According to DFT (r2SCAN), Fe2RuGe in #216 has a formation energy from the elements of -0.11 eV/atom.
According to DFT (r2SCAN), Sr2CaPbO4 in Fmm2 has a hole effective mass in the heaviest direction of 5.506 mₑ and a splitting between the top two valence bands at the VBM of 2.10 eV.
At the PET-OMat, Reuss's bound at 300 K, on a structure that the potential relaxed and DFT didn't level, Sm2AlGe2 in #71 shows a Reuss bulk modulus at 300 K from a machine-learning interatomic potential of 68.5 GPa.
At the r2SCAN+rVV10 level, Ba3Cd2As4 in #12 shows a volume per atom of 29.5 Å3/atom. In the lab, Ba3Cd2As4 (C2/m) shows a volume of 29.56 Å³/atom (296 K, diffraction).
At the DFT (r2SCAN) level, Cr3Pt in #223 shows a magnetic moment of 0.00 Bohr magnetons per atom.
According to G0W0 with spin-orbit coupling, Ca3GaAs3 in #62 has a calculated electronic band gap of 1.27 eV.
According to DFT (r2SCAN), MgIrZn2 in #225 has a formation energy from the elements of -0.30 eV/atom.
According to r2SCAN+rVV10, KTa3S6 in #155 has a minimum plasma energy over polarizations of 0.13 eV, a solar absorptance of a flat surface of 73 %, a LSPR quality factor −ε′/ε″ (λ = 633 nm) of 0.00 and a 633 nm reflectivity of 21 %.
At the r2SCAN+rVV10 level, Na2SrSbH in #140 shows a volume per atom of 23.9 Å3/atom.
According to r2SCAN+D4, Bi2Sb2Te2S in #166 has a volume per atom of 32.8 Å3/atom.
At the r2SCAN, from the optical spectrum level, Ba2MgGa3 in #8 shows a Drude plasma energy ħω_p of 2.85 eV.
According to DFT (r2SCAN), YMg3Bi3 in #160 has a mass per unit volume of 5.97 g cm⁻³, an energy relative to competing phases of 47 meV/atom and an energy of cohesion of 2.81 eV/atom.